DFT results

## CdPd3S4 (P42/m)
r2SCAN+rVV10 results
volume: 18.7 Å³ per atom

## ordered Ba0.2Sr0.8O (R-3m)
r2SCAN results
volume: 17.9 Å³ per atom

## KZn2GaTe4 (I-42m)
HSE06 results
volume: 33.6 Å³ per atom

## Cu2AlBS4 (I-4)
HSE06 results
volume: 16.4 Å³ per atom

## Nb2Ni21B6 (Fm-3m), no spin
r2SCAN results
volume: 9.8 Å³ per atom

## Cu2MgGeTe3S (Cm)
HSE06+D3 results
volume: 24.8 Å³ per atom

## BaMg2N2 (P-3m1), nonmagnetic calculation
r2SCAN results
volume: 15.7 Å³ per atom

## Y2CoGa8 (P4/mmm)
r2SCAN results
volume: 17.7 Å³ per atom

## Pt5Ge2 (P4/mmm)
r2SCAN results
volume: 15.8 Å³ per atom

## AgGaI4 (I-4)
r2SCAN+rVV10 results
volume: 38.3 Å³ per atom

## Ga2Te5 (I4/m)
HSE06 results
volume: 32.7 Å³ per atom

## Hf2Mn3Ir (P63/mmc)
r2SCAN results
volume: 15.9 Å³ per atom

## MoAs2O7 (P21/c)
r2SCAN+D4 results
volume: 14.1 Å³ per atom
experiment: volume 14.08 Å³/atom (293 K, diffraction)

## Al2SeO6 (Pnnm)
r2SCAN results
volume: 9.4 Å³ per atom

## CdAlAsSe (Pca21)
HSE06+D3 results
volume: 24.5 Å³ per atom

## perovskite ErVO3
r2SCAN+U results
volume: 11.0 Å³ per atom